Task: estimate the PBE+U result for a thin (100)-oriented layer of vanadium dioxide (thickness ~9 Å, Se replacing the outermost O atoms).
Answer: net magnetic moment 0.42 μB per atom

Task: estimate the optB88-vdW result for VNbO₄ [Imm2].
Answer: net magnetic moment 0.33 μB per atom

Q: What does HSE06 give for TiVO₄ [Pc]?
A: The net magnetic moment is 0.17 μB per atom.

Task: estimate the PBE result for the FeB-type manganese monoboride (001) surface (6.2 Å thick).
Answer: net magnetic moment 0.83 μB per atom

Task: estimate the PBEsol result for CoPd [R3̄m].
Answer: net magnetic moment 1.06 μB per atom
Measurements on CoPd (Fm-3m) find a saturation moment per atom of 1.16 μB (extrapolated to 0 K and infinite field, magnetic induction).

Q: What does PBE give for a thin (110)-oriented layer of FeCo (thickness ~8 Å, Mo replacing the outermost Co atoms)?
A: The net magnetic moment is 1.33 μB per atom.

Task: estimate the PBEsol result for RbFeCl₃ [P6₃/mmc].
Answer: net magnetic moment 0.80 μB per atom

Task: estimate the PBE result for L12 VPt₃.
Answer: net magnetic moment 0.31 μB per atom
Experimentally, VPt3 (Pm-3m) has a saturation moment per atom of 0.025 μB (4.2 K, high-field magnetization to 150 kOe).

Task: estimate the PBEsol result for a (110) film of GeNiSi (about 8 Å thick, with V for the outermost Si).
Answer: net magnetic moment 0.28 μB per atom

Task: estimate the vdW-DF-C09 result for FeMoSi2 [P21].
Answer: net magnetic moment 0.07 μB per atom

Task: estimate the r²SCAN result for bcc Fe [Im-3m].
Answer: net magnetic moment 2.66 μB per atom
In the lab, Fe (Im-3m) shows a saturation moment per atom of 2.221 μB.

Q: What does PBEsol give for the (10-10) surface of PtVSi [P63/mmc] (3.6 Å film)?
A: The net magnetic moment is 0.00 μB per atom.

Q: What does PBE give for the NiCoPd (112̄0) surface [P3m1] (5.3 Å thick)?
A: The net magnetic moment is 1.00 μB per atom.

Task: estimate the LDA result for the TiNiAl₂ (100) surface [I4/mmm] (6.5 Å thick) (remark: doubtful).
Answer: net magnetic moment 0.05 μB per atom

Task: estimate the LDA result for a (111) film of Co (about 8 Å thick, with Pd for the outermost Co).
Answer: net magnetic moment 0.94 μB per atom

Task: estimate the LAK result for a sheet of Mg2Fe2Cl2I5Br.
Answer: net magnetic moment 0.67 μB per atom

Q: What does PBE give for the (100) surface of CoAl [Pmmn] (6.7 Å film)?
A: The net magnetic moment is 0.48 μB per atom.

Task: estimate the PBEsol result for the MnPdGe (101̄0) surface [P6̄2m] (4.1 Å thick).
Answer: net magnetic moment 1.32 μB per atom

Task: estimate the PBE result for a (0001) film of Ni (about 8 Å thick, with Pd for the outermost Ni).
Answer: net magnetic moment 0.44 μB per atom

Task: estimate the PBE result for the La₂NiS₄ (100) surface [I4/mmm] (11.7 Å thick).
Answer: net magnetic moment 0.12 μB per atom

Task: estimate the PW91 result for a thin (101̄0)-oriented layer of niobium mononitride (thickness ~8 Å, Mo replacing the outermost Nb atoms).
Answer: net magnetic moment 0.20 μB per atom

Task: estimate the r²SCAN result for the L10 NiFe (110) surface [P4/mmm] (10.5 Å thick).
Answer: net magnetic moment 1.76 μB per atom

Task: estimate the rev-vdW-DF2 result for chromium thiophosphate [C2/m].
Answer: net magnetic moment 0.50 μB per atom

Task: estimate the LDA result for Fe₃Ni₂Au₃ [P2/m].
Answer: net magnetic moment 1.10 μB per atom

Q: What does PBEsol give for the (11-20) surface of FeCo2 [P-6m2] (3.7 Å film)?
A: The net magnetic moment is 2.13 μB per atom.

Task: estimate the PBE result for the IrCo₄ (001) surface [C2/m] (5.4 Å thick).
Answer: net magnetic moment 1.53 μB per atom

Q: What does LDA give for Fe₂SeTe [Pmmn]?
A: The net magnetic moment is 0.68 μB per atom.

Task: estimate the PBE result for the (110) surface of FePt2Ni [Pmmm] (8.6 Å film).
Answer: net magnetic moment 1.11 μB per atom

Task: estimate the SCAN result for inverse Heusler Mn₂CoAl.
Answer: net magnetic moment 1.97 μB per atom
When it is measured, the saturation moment per atom is 0.4825 μB (polycrystal, spontaneous magnetisation from isotherms at 2 K up to 10 T).

Task: estimate the PBE result for Pd₂PtNi₁₂ [C2/m].
Answer: net magnetic moment 0.59 μB per atom

Q: What does LDA give for a thin (010)-oriented layer of Fe₂Co (~8 Å thick ({110} of the parent cubic lattice), outermost Fe replaced by Ru)?
A: The net magnetic moment is 1.30 μB per atom.

Task: estimate the r²SCAN result for the (100) surface of CoCu2 [C2/m] (12.2 Å film).
Answer: net magnetic moment 0.59 μB per atom